DFT results

Q: What does PBE give for rhombohedral magnesium indium selenide [R-3m]?
A: The magnetization M is 0.00 Bohr magnetons per atom.

Q: What does BEEF-vdW against the same mixture give for monoclinic titanium(IV) nitride [C2/m] (compare: mixture)?
A: The ΔE vs. competing-phase mixture (BEEF-vdW) is 87 meV per atom.

Task: estimate the r²SCAN result for epsilon-hafnium dihydride [I4/mmm].
Answer: magnetization M 0.00 Bohr magnetons per atom

Q: What does r2SCAN+U give for triclinic MgFe4MoO8 [P-1]?
A: The theoretical density is 5.08 g cm⁻³.

Task: estimate the r2SCAN+rVV10 result for trigonal Tl6SnI10 [P-31c].
Answer: magnetization M 0.00 Bohr magnetons per atom

Q: What does r2SCAN+rVV10 give for triclinic CsAlTi2O6 [P-1]?
A: The G-modulus is 36 GPa and the Young's modulus (Y) is 95 GPa.

Q: What does r2SCAN+U give for monoclinic K3Mn2SbO6 [C2/m]?
A: The magnetization M is 0.00 Bohr magnetons per atom.

Q: What does r2SCAN+U+rVV10 give for CrTiO3 [P-1]?
A: The theoretical density is 4.80 g cm⁻³ and the E_hull (compound itself excluded from the hull) is 23 meV per atom.

Task: estimate the r²SCAN result for rhombohedral Ba3NbVO8 [R3m].
Answer: theoretical density 5.23 g cm⁻³, E_hull (compound itself excluded from the hull) 22 meV per atom and cohesive energy 6.20 eV per atom

Task: estimate the r²SCAN result for hexagonal Ti2CBi [P63/mmc].
Answer: formation enthalpy -0.61 eV per atom

Q: What does r²SCAN give for trigonal Ba3Zr2TeO9 [P-3m1]?
A: The volume per atom is 15.3 Å3/atom.

Q: What does r2SCAN+rVV10 give for Pb(OH)Cl [Pnma]?
A: The theoretical density is 6.30 g cm⁻³, the E_hull (compound itself excluded from the hull) is -36 meV per atom and the cohesive energy is 3.73 eV per atom.
In experiments on it, the density is 6.24 g/cm³ (laurionite, specific gravity).

Task: estimate the r²SCAN result for tetragonal Ca2CoH5 [I4mm].
Answer: magnetization M 0.00 Bohr magnetons per atom

Q: What does r2SCAN+rVV10 give for ReOCl3 [P42/mnm]?
A: The max. atomic moment is 0.77 μB, the volume magnetization μ_0M is 0.00 T and the energetic preference for ferromagnetism over the lowest-lying alternative ordering is -15 meV per magnetic atom.

Task: estimate the r²SCAN result for HfCo3BeB [P6/mmm].
Answer: formation enthalpy -0.38 eV per atom

Task: estimate the r²SCAN result for tetragonal cadmium metaborate [I-4].
Answer: theoretical density 5.07 g cm⁻³, E_hull (compound itself excluded from the hull) 52 meV per atom and cohesive energy 5.75 eV per atom

Task: estimate the LDA against the same mixture result for tetragonal BiZnO2Cl [P4mm] (compare: mixture).
Answer: energy above the competing phase assemblage in the local-density approximation 54 meV per atom

Task: estimate the r²SCAN result for lawrencite (ferrous chloride) [R-3m].
Answer: theoretical density 3.13 g cm⁻³, E_hull (compound itself excluded from the hull) -127 meV per atom and cohesive energy 3.52 eV per atom
Experimentally, FeCl2 (R-3m) has a density of 3.16 g/cm³ (hexagonal, 298 K) and a cohesive energy of 234 kcal/mol, or 3.38 eV per atom (298 K).

Task: estimate the r²SCAN result for trigonal MgFe2SnS6 [P-3m1].
Answer: magnetization M 0.00 Bohr magnetons per atom

Q: What does PBE give for rock-salt HfB [Fm-3m]?
A: The volume per atom is 14.1 Å3/atom.

Task: estimate the DD-r2SCANH with spin-orbit coupling result for NbSeBr [R3m].
Answer: difference between the lowest direct and fundamental band gaps (E_dir − E_g) in DD-r2SCANH 0.03 eV

Q: What does r2SCAN+U+rVV10 give for orthorhombic CsWCl4 [Cmcm]?
A: The max. atomic moment is 1.87 μB, the volume magnetization μ_0M is 0.00 T and the energetic preference for ferromagnetism over the lowest-lying alternative ordering is -63 meV per magnetic atom.

Q: What does r²SCAN give for tetragonal LaFe4B4 [P42/n]?
A: The magnetization M is 0.00 Bohr magnetons per atom.

Task: estimate the r²SCAN result for cubic nickel monoaluminide [P213].
Answer: volume per atom 12.0 Å3/atom
In the lab, NiAl (Pm-3m) shows a volume of 11.96 Å³/atom (diffraction).